Formula  Symmetry  Method  Volume per atom [A^3/atom]  observed
cinnabar HgTe  P3_121  SevenNet-l3i5 (machine-learned potential)  33.2  HgTe (F-43m): volume = 34.01 Å³/atom (diffraction)
Mo3InSe3  P63/m  PET-MAD-S 1.6 (machine-learned potential)  23.1  -
W3Si4Ge2  Fmm2  SevenNet-l3i5 (machine-learned potential)  14.3  -
beta-AlGaO3  -  DFT (PBEsol)  10.1  -
rhombohedral Ag  R-3m  EAM (force field)  17.1  Ag (Fm-3m): volume = 17.05 Å³/atom (293 K, diffraction)
Sb2Se2Te  R3m  PBE+D3(BJ)  27.9  volume = 28.79 Å³/atom (diffraction)
monoclinic PtNi2  P2_1/m  DFT (PBE)  12.7  -
hexagonal TiO  P-6m2  MACE-MPA-0 (machine-learned potential)  9.6  TiO (Fm-3m): volume = 9.89 Å³/atom (diffraction)
Heusler Ni2MnIn  -  MACE-MPA-0 (machine-learned potential)  14.0  volume = 14.01 Å³/atom (diffraction)
orthorhombic Fe5Ni  Cmmm  DFT (PBE)  11.6  -
monoclinic SnGeSi6O16  C2  RPBE  15.2  -
orthorhombic WP2  -  DFT (PBE)  14.9  volume = 14.64 Å³/atom (diffraction)
Ge  -  DFT-LDA  21.8  volume = 22.64 Å³/atom (298 K, diffraction)
trigonal Zn3SeTe2  P3m1  Stillinger-Weber (force field)  26.5  -
cubic Na2O  Fm-3m  DFT (r2SCAN)  14.0  volume = 14.25 Å³/atom (diffraction)
trigonal Ag8O3F  P-3m1  DFT (r2SCAN)  14.4  -